First-principles data

With G₀W₀@r2SCAN, we obtain for barium tantalum oxynitride (BaTaO2N) (P4/mmm, No. 123) a calculated G0W0 band gap of 1.56 eV. Experiment gives BaTaO2N (cubic perovskite, Pm-3m) a band gap of 1.7 eV (powder, UV-vis diffuse reflectance).
With BEEF-vdW against the same mixture relaxed again, we obtain for La3Ni2B2N3 (I4/mmm, No. 139) (compare: mixture) an E(compound) − E(competing-phase mixture) in BEEF-vdW of 10 meV per atom.
With r2SCAN+rVV10, we obtain for the (100) RhSnS surface (P21/c, No. 14) a surface formation energy of 1.25 J/m^2.
With the study of doping limits (r2SCAN+rVV10, against HSE06's band edges), we obtain for In2SnTe (I-42d, No. 122) a p-type doping limit relative to the valence band maximum of 0.09 eV and an n-type dopability limit below the conduction-band minimum (CBM) of -0.421 eV.
Calculations on In on Ti's site in ZnTiN2 (Pna21) with the study of a defect (r2SCAN, against HSE06's band edges) yield a defect formation energy at mid-gap under the most favorable growth conditions of 1.05 eV.
With r2SCAN, we obtain for Mo54N (P-4m2, No. 115) (ISPIN = 1) a volume of 15.5 Å^3/atom.
Calculations on Nb2W5 (R-3m) with r2SCAN yield an enthalpy of formation of -0.05 eV/atom.
Calculations on TaRhGa (P63/mmc, No. 194) with r2SCAN yield a bulk elastic modulus of 212 GPa.
Calculations on Th5Co2 (C2/c) with r2SCAN yield a shear modulus of 28 GPa and a Young's modulus of elasticity of 73 GPa.
Calculations on the (102) YCuAsO surface (P4/nmm, No. 129) with the study of adsorption in HSE06+D4 (starting from r2SCAN's structures) yield an energy of adsorption of CO from the D4-corrected HSE06 hybrid functional of -0.59 eV.
With HSE06, we obtain for barium indium niobate (Ba2InNbO6) (Fm-3m, No. 225) a calculated minimum direct energy gap of 5.17 eV and a calculated electronic band gap E_g with SOC included of 5.11 eV.
With r2SCAN+rVV10, we obtain for Ta6Mo (C2/m) a shear modulus of 70 GPa and a Young's modulus of elasticity of 190 GPa.
With RPBE, we obtain for rock-salt TiN (Fm-3m) (compare: elements) a volume calculated with the RPBE functional of 9.76 Å^3/atom and a ΔE_f (RPBE) of -1.522 eV/atom. In the lab, it shows a volume of 9.51 Å³/atom (diffraction) and a formation enthalpy of -338 kJ/mol (cubic, 298 K).
With r2SCAN, we obtain for Hf6Pb2Si (P-62m, No. 189) a volume of 21.5 Å^3/atom.
Calculations on the (110) Sc2RhGa surface (P4/mmm, No. 123) with r2SCAN+rVV10 yield a WF of 3.99 eV.
Calculations on Y3AgN (Pnma, No. 62) with HSE06 yield a calculated bandgap of 0.00 eV.
Calculations on Ag on Sn's site in Ba3SnO4 (Pmn21) with the study of a defect (r2SCAN, against HSE06's band edges, with one trapped carrier's self-interaction removed) yield a defect formation energy at mid-gap under the most favorable growth conditions of 2.20 eV.
With r2SCAN, we obtain for BeGeN2 (Pna21) a calculated density of 4.96 g/cm3, an energy above the convex hull of competing phases of -161 meV per atom and a cohesive energy of the solid of 5.08 eV/atom.
With r2SCAN, we obtain for SrSiN2 (P21/c, No. 14) a r2SCAN high-frequency relative permittivity of 4.43.
Calculations on the (110) CdZnSe2 surface (I-42d, No. 122) with the study of adsorption in HSE06+D4 (starting from r2SCAN+rVV10's structures) yield a HSE06-D4 E_ad of O of 2.45 eV, a HSE06-D4 E_ad of S of 0.74 eV and a HSE06-D4 adsorption energy of O relative to that of S of 1.72 eV.
Calculations on Sr2HfS4 (Pbam, No. 55) with r2SCAN+rVV10 yield a magnetization M of 0.00 μ_B/atom.
With r2SCAN, we obtain for RbScS2 (R-3m, No. 166) an enthalpy of formation of -1.99 eV/atom.
With r2SCAN, we obtain for the (114) surface of ZrAl3-type Pd3In (I4/mmm) a surface formation energy of 1.32 J/m^2.
With derived from HSE06, and from the study of self-trapping (r2SCAN, with the carrier's self-interaction removed), with any spin-orbit correction, we obtain for NaInSe2 (R-3m) a calculated E_g (incl. any SOC shift) − STH level depth of 1.32 eV.
Calculations on the (001) stannite CZGSe surface with r2SCAN+rVV10 (remark: may be polar) yield a surface formation energy of 1.19 J/m^2.
With r2SCAN, we obtain for an interstitial Cl atom in MgCdO2 (R-3m, No. 166) (remark: with one O atom pushed out of its site, with the framework broken) a binding energy E_b of one inserted Cl atom of -5.10 eV.
With r2SCAN, we obtain for the (102) CdZn3S4 surface (I-42m, No. 121) a r2SCAN energy change on adsorption of H2 without dissociation of -0.08 eV.
Calculations on V2Al5Ge5 (Cmcm, No. 63) with r2SCAN yield a calculated bandgap of 0.00 eV.
With the study of a defect (r2SCAN, against HSE06's band edges), we obtain for an As-on-Se antisite in ZnAlAsSe (R3m, No. 160) a defect formation energy at mid-gap under the most favorable growth conditions of 0.03 eV.
Calculations on an interstitial Ga atom in SrLaNi8B2 (P6/mmm, No. 191) with r2SCAN yield a change in total cell magnetisation on addition of one gallium atom of 0.00 Bohr magnetons.
With the study of a defect (r2SCAN+rVV10, against HSE06's band edges), we obtain for an interstitial Ga atom in stannite Cu2CdGeTe4 a defect formation energy at mid-gap under the most favorable growth conditions of 2.00 eV and an energy to form the interstitial from its elemental reservoir at a mid-gap Fermi level of 1.13 eV.
With r2SCAN, we obtain for the (102) surface of PbLu2O2 (I4/mmm) a WF of 3.14 eV.